Computed values

RuBi$_{6}$O$_{12}$ [R$\bar{3}$, rhombohedral] / HSE06 / calculated band gap 0.00 eV
AgBiSb$_{2}$Te$_{4}$ [Fmmm, orthorhombic] / HSE06 / calculated band gap 0.00 eV
Ca$_{3}$ZrTi$_{2}$O$_{9}$ [P$\bar{3}$m1, trigonal] / evGW0@r²SCAN / calculated band gap 4.46 eV
Cs$_{2}$LiBiCl$_{6}$ [Fm$\bar{3}$m, cubic], with the lattice vectors of Cs$_{2}$LiInCl$_{6}$ / HSE06 / calculated band gap 4.57 eV
CsLiZrF$_{6}$ [P312, trigonal], (0001) plane strained biaxially by +1.5% / HSE06 / calculated band gap 9.16 eV
Zr5Si4 [R-3m], +2.25% biaxial strain in the (0001) plane / WC / calculated band gap 0.00 eV
hafnium trisulphide [Cmcm, orthorhombic] / HSE06+D3 / calculated band gap 1.80 eV [measured: HfS3 (ZrSe3 type, P21/m): optical gap 2.8 eV (optical absorption)]
Au2AlGaO4 [R-3m] / r²SCAN+D3(BJ)-ATM / calculated band gap 0.55 eV
HfZrIr$_{2}$Co$_{2}$In$_{2}$ [P$\bar{4}$m2, tetragonal], biaxially strained by -2.4% in the (001) plane, cell otherwise fixed / HSE03 / calculated band gap 0.00 eV
Sc$_{2}$NiVO$_{6}$ [R3, rhombohedral] / PBEsol / calculated band gap 0.00 eV
Sb$_{2}$Se$_{2}$Te [R$\bar{3}$m, rhombohedral], [0001] axis strained by +2%, remaining dimensions unchanged / B3LYP+SOC / calculated band gap 1.10 eV
TiSn$_{3}$SSe$_{7}$ [P3m1, trigonal], (0001) plane strained biaxially by +0.75% / HSE06+D3 / calculated band gap 0.84 eV
Sr$_{2}$AuSn [Amm2, orthorhombic], with the lattice vectors of Sr$_{2}$AuAl / HSE06 / calculated band gap 0.00 eV
In$_{3}$PAs$_{2}$ [P$\bar{3}$m1, trigonal] / HSE06 / calculated band gap 0.00 eV [measured: In3PAs2 (alloy, F-43m): band gap 0.7 eV (0 K, transmission edge and photoluminescence)]
CuSbN2 [I-42d] / LDA (VWN) / calculated band gap 0.00 eV
Ca2PtRhSi2 [P21/m], -0.75% biaxial strain in the (001) plane / r²SCAN-L / calculated band gap 0.00 eV
InAl5P2As4 [P3m1], at 1 GPa / HSE06 / calculated band gap 1.31 eV
Rb$_{4}$NaInLi$_{2}$Te$_{4}$ [I$\bar{4}$2m, tetragonal] / optB86b-vdW / calculated band gap 1.02 eV
Zr$_{3}$Pt$_{2}$NiGe$_{3}$ [P3m1, trigonal], (11$\bar{2}$0) plane strained biaxially by +0.5% / DSH+SOC / calculated band gap 0.81 eV
TiSnS$_{2}$Se$_{2}$ [P$\bar{3}$m1, trigonal] / r²SCAN+rVV10 / calculated band gap 0.36 eV
W$_{2}$Mo$_{2}$SeTe$_{7}$ [P3m1, trigonal] / PBEsol+DMFT / calculated band gap 0.37 eV
PdIn$_{5}$ [P4/mmm, tetragonal], uniaxial [110] strain of +0.75% / HSE06 / calculated band gap 0.00 eV
CuAuBi$_{2}$Te$_{6}$ [Cm, monoclinic], [001] axis strained by +2.4%, remaining dimensions unchanged / HISS+SOC (remark: doubtful: the gap is so narrow that the bands may be crossed or inverted) / calculated band gap 0.13 eV
FeTi$_{2}$Si$_{2}$ [Immm, orthorhombic], under +4.5% shear between [001] and [010] / HSE06 / calculated band gap 0.00 eV